[MACE-MPA-0 (machine-learned potential)] Ba2Sb2O7 (space group C2/m): energy of formation = -2.1 eV/atom
[PBEsol] hexagonal CaCuBi (space group P6₃/mmc): energy of formation = -0.5 eV/atom
[r²SCAN+rVV10] Ti2I5Br (space group Cm): energy of formation = -1.3 eV/atom
[PBEsol] tetragonal YNbO4 (space group I41/a): energy of formation = -3.3 eV/atom
[PET-OMat-S (machine-learned potential)] Ru4Cu2NiAl7 (space group C2/m): energy of formation = -0.6 eV/atom
[MACE-MPA-0 (machine-learned potential)] tetragonal MnGa₂ (space group P4/mmm): energy of formation = -0.2 eV/atom
[PBEsol] Sr8Ir4CoCu3 (space group R3m): energy of formation = -0.1 eV/atom
[r2SCAN] rhombohedral Ba₃La₃YO₉ (space group R3): energy of formation = -3.4 eV/atom
[optB88-vdW] orthorhombic Sc₃Hf₂TaIr₆ (space group Cmmm) (remark: doubtful: it includes the strain energy of another functional's geometry): energy of formation = -1.0 eV/atom
[LDA] MgSn4Te5 (space group I4/m) (remark: doubtful: it includes the strain energy of another functional's geometry): energy of formation = -0.4 eV/atom
[rev-vdW-DF2] monoclinic W₃PtS₆Se₂ (space group C2/m): energy of formation = -0.5 eV/atom
[r2SCAN] hexagonal La₃CuPbSe₇ (space group P6₃): energy of formation = -1.6 eV/atom
[PBEsol] orthorhombic Sr₂SnSb₂ (space group Immm): energy of formation = -0.8 eV/atom
[LDA] tetragonal CFN (space group I4mm): energy of formation = -0.1 eV/atom
[MACE-MPA-0 (machine-learned potential)] cubic Mn₃Ge (space group Pm3̄n): energy of formation = -0.1 eV/atom
[MACE-MPA-0 (machine-learned potential)] Ag2Ga2S3Se (space group R3m) (remark: doubtful: it includes the strain energy of another functional's geometry): energy of formation = -0.1 eV/atom
[PBEsol] monoclinic La₂Mo₂C₃ (space group C2/m): energy of formation = -0.2 eV/atom
[HSE06] Y2ZnHfO6 (space group C2/m): energy of formation = -3.2 eV/atom
[r2SCAN] tetragonal Hf₄NbGa₃ (space group I4/mmm): energy of formation = -0.4 eV/atom
[LDA] tetragonal PtNi₂Ga (space group I4̄m2) (remark: doubtful: it includes the strain energy of another functional's geometry): energy of formation = -0.4 eV/atom
[SevenNet-0 (machine-learned potential)] tetragonal NaAlSiSe₄ (space group I4̄): energy of formation = -0.8 eV/atom
[vdW-DF-cx] CsCl-type LaSb: energy of formation = -1.0 eV/atom; vs measured: LaSb (Fm-3m): formation enthalpy = -261.1 kJ/mol (300 K, direct-reaction isoperibol calorimetry)
[rev-vdW-DF2] InScCl6 (space group C2): energy of formation = -1.8 eV/atom
[MS2] monoclinic YCuPbS₃ (space group P2₁/m) (remark: doubtful: it includes the strain energy of another functional's geometry): energy of formation = -1.2 eV/atom
[HSE06] orthorhombic Ti₂CoIrGe₂ (space group Pmc2₁): energy of formation = -0.7 eV/atom
[vdW-DF-cx] SnMo3Se2Te6 (space group P3m1) (remark: doubtful: it includes the strain energy of another functional's geometry): energy of formation = -0.2 eV/atom
[PET-OMAD-S (machine-learned potential)] orthorhombic CdSiAs₂ (space group Amm2): energy of formation = 0.0 eV/atom; vs measured: CdSiAs2 (I-42d): formation enthalpy = -74.5 kJ/mol
[BEEF-vdW] tetragonal Ba₂IrO₄ (space group I4/mmm): energy of formation = -2.0 eV/atom
[rev-vdW-DF2] hexagonal ReTe₂ (space group P6₃/mmc): energy of formation = 0.2 eV/atom
[vdW-DF-C09] monoclinic MoIrAu (space group P2₁/m): energy of formation = 0.0 eV/atom
[PBE] orthorhombic SmV₂Fe₅Co₅ (space group Imm2): energy of formation = -0.1 eV/atom
[PET-OMat-S (machine-learned potential)] trigonal Ni₂CoIn₂ (space group P3m1): energy of formation = 0.1 eV/atom